Simulation summary

[PBEsol] PtPd9Bi2 (space group No. 123), Vac_Pd^{0} center (site 3 of 4), 24-atom cell: near-Fermi-level density of states (DOS, window half-width ≈ 0.4 eV) = 0.974 states/eV per atom
[AM05] Zr4N3 (space group No. 12), H_i^{0} center, 42-atom cell: near-Fermi-level density of states (DOS, window half-width ≈ 0.4 eV) = 0.368 states/eV per atom
[r²SCAN] Zr3Ag3S8 (space group No. 166), In_Ag center (6-fold site), 1 in 6: near-Fermi-level density of states (DOS, window half-width ≈ 0.4 eV) = 0.042 states/eV per atom
[r²SCAN] U4Re7Si6 (space group No. 229), Zn_Si center, 1 in 12: near-Fermi-level density of states (DOS, window half-width ≈ 0.4 eV) = 0.826 states/eV per atom
[HISS] Rh2ZnIn5 (space group No. 84): near-Fermi-level density of states (DOS, window half-width ≈ 0.4 eV) = 0.266 states/eV per atom
[PBEsol] Sr4PdZn3 (space group No. 25), Vac_Sr^{0} center (next to 2 Pd and 4 Zn), 32-atom cell: near-Fermi-level density of states (DOS, window half-width ≈ 0.4 eV) = 0.657 states/eV per atom
[HISS] InBi4Te7 (space group No. 164), Vac_Te^{0} center (site 3 of 4), 36-atom cell: near-Fermi-level density of states (DOS, window half-width ≈ 0.4 eV) = 0.237 states/eV per atom
[LDA] MgV2O4 (space group No. 141) (remark: not the ground state): near-Fermi-level density of states (DOS, window half-width ≈ 0.4 eV) = 0.691 states/eV per atom, spin polarization ratio near the Fermi energy = 70.70 %, largest on-site spin moment = 1.681 μB; vs lab value: ordered moment = 0.7 μB (for V, neutron diffraction)